Simulation summary

hexagonal zinc telluride (space group P6_3mc) was studied in optB88-vdW, where its mean atomic volume equals 30 Å^3/atom. When ZnTe (P63mc) is measured, the volume is 27.59 Å³/atom (diffraction). zinc-blende InP (space group F-43m) (at 1.5 GPa) was studied in PET-MAD-S 1.6+D3(BJ) (machine-learned potential), where its mean atomic volume equals 25 Å^3/atom. Experiment gives InP (F-43m) at ambient pressure a volume of 25.03 Å³/atom (diffraction). anatase titanium dioxide (space group I4_1/amd) ((110) in-plane biaxial strain of +1.5%) was studied in PET-MAD-S 1.6 (machine-learned potential), where its mean atomic volume equals 11 Å^3/atom. In experiments on unstrained TiO2 (I41/amd), the volume is 11.17 Å³/atom (diffraction). A15 V3Pt (space group Pm-3n) was studied in MACE-MPA-0 (machine-learned potential), where its mean atomic volume equals 14 Å^3/atom. Experimentally, it has a volume of 13.89 Å³/atom (diffraction). Within EAM (force field), Al3CuNi (space group P3m1) is found to have a mean atomic volume of 16 Å^3/atom. Within PBE+D3, AlAs4Ga2In (space group P-4m2) is found to have a mean atomic volume of 25 Å^3/atom. Within GGA-PBE, Cu3Pt (space group Pm-3m) is found to have a mean atomic volume of 13 Å^3/atom. osbornite (titanium nitride) (6 GPa) was studied in MEAM (force field), where its mean atomic volume equals 9 Å^3/atom. Experimentally, TiN (Fm-3m) at ambient pressure has a volume of 9.51 Å³/atom (diffraction). α-nickel(II) sulfide was studied in SevenNet-0 (machine-learned potential), where its mean atomic volume equals 13 Å^3/atom. Experiment gives it a volume of 13.71 Å³/atom (300 K, diffraction). zinc-blende BeSe (space group F-43m) was studied in MACE-MPA-0 (machine-learned potential), where its mean atomic volume equals 18 Å^3/atom. half-Heusler HfPtGe (space group F-43m) (+1.6% uniaxial strain along [001]) was studied in r²SCAN, where its mean atomic volume equals 19 Å^3/atom. Within GGA-PBEsol, Li4ICl3 (space group Pm-3m) is found to have a mean atomic volume of 19 Å^3/atom. Within r²SCAN, cubic potassium antimonide is found to have a mean atomic volume of 38 Å^3/atom. Experimentally, K3Sb (Fm-3m) has a volume of 38.29 Å³/atom (diffraction). ordered Mg0.5Hg0.5S (space group P-4m2) was studied in GGA-PBE, where its mean atomic volume equals 25 Å^3/atom. Within GGA-PBEsol, normal spinel magnesium gallate is found to have a mean atomic volume of 10 Å^3/atom. zinc-blende boron phosphide (20 GPa) was studied in PET-OMAD-S (machine-learned potential), where its mean atomic volume equals 10 Å^3/atom. As measured, BP (F-43m) at ambient pressure has a volume of 11.68 Å³/atom (diffraction). zinc selenide (space group Cmc2_1) was studied in GGA-PBE, where its mean atomic volume equals 24 Å^3/atom. In experiments on ZnSe (F-43m), the volume is 22.55 Å³/atom (diffraction). Within PET-MAD-S 1.6+D3(BJ) (machine-learned potential), zinc-blende cadmium sulphide is found to have a mean atomic volume of 25 Å^3/atom. Experimentally, CdS (F-43m) has a volume of 24.81 Å³/atom (diffraction). P2Sc (space group P6/mmm) was studied in GGA-PBE, where its mean atomic volume equals 17 Å^3/atom. Hg2MgS3 (space group I-4m2) was studied in GGA-PBE, where its mean atomic volume equals 26 Å^3/atom. Within r²SCAN, NiB (space group Cmcm) (-0.8% biaxial strain in the (100) plane) is found to have a mean atomic volume of 8 Å^3/atom. As measured, unstrained NiB (Cmcm) has a volume of 8.02 Å³/atom (diffraction). BN (space group F-43m) (at 4 GPa) was studied in GGA-PBEsol, where its mean atomic volume equals 6 Å^3/atom. In experiments on BN (F-43m) at ambient pressure, the volume is 5.91 Å³/atom (diffraction). Within GGA-PBEsol, zinc oxide (space group F-43m) (-2.4% [110] uniaxial strain) is found to have a mean atomic volume of 12 Å^3/atom. Experimentally, unstrained ZnO (P63mc) has a volume of 11.80 Å³/atom (diffraction). Within r²SCAN, hcp lithium metal is found to have a mean atomic volume of 21 Å^3/atom. In the lab, Li (P63/mmc) shows a volume of 21.34 Å³/atom (78 K, diffraction). Cu2S2Tl (space group I4/mmm) was studied in GGA-PBE, where its mean atomic volume equals 20 Å^3/atom. In experiments on it, the volume is 19.09 Å³/atom (diffraction). ordered Al0.5Ga0.5Sb (space group P-4m2) was studied in r²SCAN, where its mean atomic volume equals 29 Å^3/atom. Within GGA-PBEsol, half-Heusler lithium zinc arsenide is found to have a mean atomic volume of 17 Å^3/atom. Within GGA-PBEsol, HgNa2O2 (space group I4/mmm) ((001) in-plane biaxial strain of -3%) is found to have a mean atomic volume of 15 Å^3/atom. As measured, unstrained HgNa2O2 (I4/mmm) has a volume of 15.58 Å³/atom (diffraction). Within GGA-PBEsol, HfN3Ti2 (space group I4/mmm) is found to have a mean atomic volume of 10 Å^3/atom. Within r²SCAN, ZrTe (space group P-6m2) (+2.4% uniaxial strain along [0001]) is found to have a mean atomic volume of 24 Å^3/atom. Measurements on unstrained ZrTe (P-6m2) find a volume of 23.63 Å³/atom (diffraction). Within GGA-PBEsol, fluorite cerium dioxide (2 GPa) is found to have a mean atomic volume of 13 Å^3/atom. Experiment gives CeO2 (Fm-3m) at ambient pressure a volume of 13.20 Å³/atom (diffraction). Within BLYP, CaP2Zn2 (space group P-3m1) (-2% [0001] uniaxial strain) is found to have a mean atomic volume of 20 Å^3/atom. Measurements on unstrained CaP2Zn2 (P-3m1) find a volume of 19.31 Å³/atom (diffraction).